Computed values

- zincblende MgTe, -2.4% uniaxial strain along [001]: r2SCAN volume 33.5 Å3/atom [observed: unstrained MgTe (P63mc): volume = 33.00 Å³/atom (diffraction)]
- tetragonal Br3 Cs1 Pb1 (#140), -0.8% biaxial strain in the (110) plane: MACE-MPA-0 (machine-learned potential) volume 41.9 Å3/atom [observed: unstrained Br3 Cs1 Pb1 (Pnma): volume = 39.83 Å³/atom (diffraction)]
- rhombohedral Co1 F6 Pt1 (#148), +1.6% biaxial strain in the (10-10) plane: r2SCAN volume 12.5 Å3/atom [observed: unstrained Co1 F6 Pt1 (R-3): volume = 12.46 Å³/atom (diffraction)]
- MgCd7SSe7 (P3m1), -1% biaxial strain in the (0001) plane: HSE06 volume 27.9 Å3/atom
- tetragonal ordered Mg$_{0.4}$Cd$_{0.6}$Te (#119), +2.4% uniaxial strain along [100]: r2SCAN volume 34.9 Å3/atom
- tetragonal ordered W$_{0.5}$Mo$_{0.5}$Pt$_{2}$ (#123): MACE-MPA-0 (machine-learned potential) volume 15.6 Å3/atom
- orthorhombic Be1 Hg2 Se1 Te2 (#44), at 3 GPa: r2SCANh+SOC volume 26.8 Å3/atom
- rhombohedral As4 Ga7 P2 Sb1 (#160): PET-OMAD-S (machine-learned potential) volume 22.7 Å3/atom
- orthorhombic As3 Ga5 N2 (#44): MACE-MPA-0 (machine-learned potential) volume 18.4 Å3/atom
- cubic Cu3 Sb1 Te4 (#215): PBEsol volume 27.2 Å3/atom
- Fe2Al3Ga (C2): PBEsol volume 12.5 Å3/atom
- triclinic As6 Cu2 Ge3 Pb1 (#1): HSE06 volume 23.3 Å3/atom
- orthorhombic C2 N2 Nb1 Ti3 (#65): r2SCAN+SOC volume 10.1 Å3/atom
- tetragonal Nb5 Ta2 (#139): vdW-DF volume 18.7 Å3/atom
- monoclinic Ba4 Ni1 Pt1 (#10): PBEsol volume 41.1 Å3/atom
- K2AcSbS4 (P2/m): r2SCAN volume 28.7 Å3/atom